With vdW-DF-cx, we obtain for MgAl4 [I4/mmm] (remark: doubtful) a density of states within about 0.2 eV of the Fermi energy of 0.389 states/eV per atom. With PBE, we obtain for ZrNiGe2Si2 [C2] (on the lattice of TiNiGe2Si2) a density of states within about 0.2 eV of the Fermi energy of 0.478 states/eV per atom. Calculations on Cu3GeO4 [Cm] (at 12 GPa) with rev-vdW-DF2 yield a mean atomic volume of 9.5 Å^3/atom. Calculations on Fe4N (tetrairon nitride) [P-43m] with revPBE yield a density of states within about 0.2 eV of the Fermi energy of 1.181 states/eV per atom. Calculations on ordered Mg0.5Zn0.5Al2O4 [Cm] with SevenNet-l3i5 (machine-learned potential) yield a lowest ω_opt(Γ) (< 0 if imaginary) of 116.2 1/cm. Calculations on InGaNAs [P3m1] (+2.4% biaxial strain in the (0001) plane) with SCAN yield a density of states within about 0.2 eV of the Fermi energy of 0.250 states/eV per atom and an average electron speed at the Fermi level of 3.812 10⁵ m/s. With HSE06@PBE, we obtain for ordered MoSe1.5Te0.5 [P3m1] (+0.5% uniaxial strain along [11-20]) a calculated energy band gap of 1.00 eV. As measured, MoSe1.5Te0.5 (alloy, P63/mmc) has an optical gap of 1.42 eV (1 layer, photoluminescence peak). Calculations on BaLaBi2Sb2 [Cm] with PET-OMAD-S (machine-learned potential) yield an E_f of -0.62 eV per atom. With PBE+SOC, we obtain for a two-dimensional crystal of SnSb2Te4 (+1.6% biaxial strain in its plane) an EA of 4.65 eV. Calculations on Y3Sc2GaN6 [P3m1] with GLLB-SC yield an electron effective mass of 0.36 m₀. Calculations on a two-dimensional crystal of Fe2SbCl with PBEsol yield a net magnetization of 1.21 μB per atom. With PBE+U, we obtain for LiGd2Si3 [P6/mmm] a net magnetization of 2.44 μB per atom. With PBE+D3, we obtain for a sheet of SiPH6F (remark: doubtful) an IP of 7.07 eV. With PBE+D3(BJ), we obtain for MgTl2As2 [R-3m] a density of states within about 0.2 eV of the Fermi energy of 0.306 states/eV per atom, a G_VRH of 10.61 GPa, a Hill-averaged Young's modulus of 29.28 GPa, a C11 of 60.39 GPa, a C12 of 27.85 GPa and a C13 of 28.71 GPa. Calculations on CuIn2Al3O8 [Cm] (-0.8% biaxial strain in the (001) plane) with LDA yield a density of states within about 0.4 eV of the Fermi energy of 0.112 states/eV per atom and a largest local spin magnetic moment μ_spin of 0.048 μB. Calculations on Pb3Ti2SnO9 [P4mm] with PBEsol yield a mean atomic volume of 13.0 Å^3/atom.